Compound & Symmetry & Theory & Remark & Result & measured \\
\hline
trigonal DyCsGeI$_{6}$ & P312 & DFT-HSE06 & 4f levels left out & calculated band gap 3.81 eV & - \\
Rb2TlNi3F12 & R-3m & r2SCAN+U & - & average volume per atom 15.3 Å³/atom & - \\
tetragonal Rh$_{2}$LaGeSb & P4/nmm & DFT-r2SCAN & - & spectral width of the indefinite-permittivity range 0.00 eV; average interband contribution to Im(ε) in the 800–2500 nm range 34 & - \\
orthorhombic rubidium barium phosphate & Pnma & DFT-r2SCAN & - & electric field gradient V$_{zz}$ at Rb 3.22 ×10²¹ V/m²; (V$_{xx}$ − V$_{yy}$)/V$_{zz}$ at the Rb site 0.46; Rb NQCC (absolute value) 10.4 MHz; highest zero-field quadrupole resonance frequency of the Rb nuclei 5.38 MHz; electric field gradient V$_{zz}$ at Ba -7.41 ×10²¹ V/m²; (V$_{xx}$ − V$_{yy}$)/V$_{zz}$ at the Ba site 0.53 & - \\
rhombohedral Bi$_{2}$Ge$_{3}$Te$_{6}$ & R3m & DFT-HSE06 & - & bandgap calculated with spin–orbit coupling (SOC) 0.00 eV & Bi2Ge3Te6 (R-3m): band gap = 0.24 eV (0 K, intrinsic conductivity against temperature) \\
monoclinic YBaBr$_{4}$ & C2/c & r2SCAN+rVV10 & - & ε′(633 nm) 2.7; imaginary part of the relative permittivity at 633 nm 0.53 & - \\
monoclinic USrI$_{6}$ & C2/c & r2SCAN+rVV10 & - & minimum uranium–iodine bond distance d$_{min}$ 3.00 Å; minimum strontium–iodine bond distance d$_{min}$ 3.24 Å & - \\
triclinic CdC$_{2}$O$_{2}$N$_{2}$H$_{6}$I$_{2}$ & P$\bar{1}$ & r2SCAN+rVV10 & - & average Bader volume of Cd 17.2 Å3; average Bader volume of C 7.0 Å3; average Bader volume of O 17.0 Å3; average Bader volume of N 17.6 Å3; average Bader volume of H 4.4 Å3; average Bader volume of I 49.0 Å3 & - \\
cubic HgLu$_{2}$S$_{4}$ & Fd$\bar{3}$m & DFT-HSE06 & - & calculated E$_{g}$^dir 1.22 eV; bandgap calculated with spin–orbit coupling (SOC) 1.17 eV; calculated minimum vertical band gap in the presence of SOC 1.17 eV & - \\
Sr2Pt4In3Bi & P-4m2 & DFT-r2SCAN & - & number of 6s electrons per bismuth atom in filled states 1.7; Bi 6s-band center vs. E$_{F}$ (occupied states) -11.39 eV; number of 6p electrons per bismuth atom in filled states 3.4; Bi 6p-band center vs. E$_{F}$ (occupied states) -3.56 eV & - \\
tetragonal cerium fluorosulfide & P4/nmm & DFT-r2SCAN & - & net magnetic moment μ 0.33 μ_B/atom & - \\
FeCrO4F & C2/c & r2SCAN+U & - & ΔE$_{f}$ -1.83 eV per atom & - \\